Computed values

Formula & Symmetry & Case & Method & Volume per atom [Å^3/atom] & experimental value \\
\hline
zinc-blende boron phosphide & No. 216 & uniaxial strain ε = +2% along [110] & DFT (PBEsol) & 11.7 & unstrained BP (F-43m): volume 11.68 Å³/atom (diffraction) \\
Cd4HgSe5 & R3m & at 4 GPa & DFT (PBEsol) & 26.5 & - \\
SrCu4Sb2 & R-3m & - & PET-OMat-S (machine-learned potential) & 19.6 & - \\
PbSnO3 & R-3 & at 6 GPa & DFT (PBEsol) & 14.7 & PbSnO3 (Fd-3m) at ambient pressure: volume 15.39 Å³/atom (diffraction) \\
BaAuSi & No. 194 & - & DFT (PBEsol) & 26.3 & - \\
Ga2Al2PAs3 & No. 42 & (001) plane strained biaxially by +1.5% & PET-OMat-S (machine-learned potential) & 23.3 & - \\
KLiSe & P4/nmm & at 4.5 GPa & PET-OMat-S+D3(BJ) (machine-learned potential) & 20.6 & KLiSe (P4/nmm) at ambient pressure: volume 24.62 Å³/atom (diffraction) \\
Na3IF2 & No. 164 & - & DFT (PBEsol) & 18.5 & - \\
GaAl2N3 & No. 164 & under 8 GPa & MS-PBEl & 8.5 & - \\
Sc2Te2S & No. 166 & - & HSE06+D3(BJ) & 24.1 & - \\
Sr2Cu3Ge & No. 166 & - & DFT (PBEsol) & 19.1 & - \\
MgYTeSe & Cm & - & hybrid DFT (HSE06) & 24.8 & - \\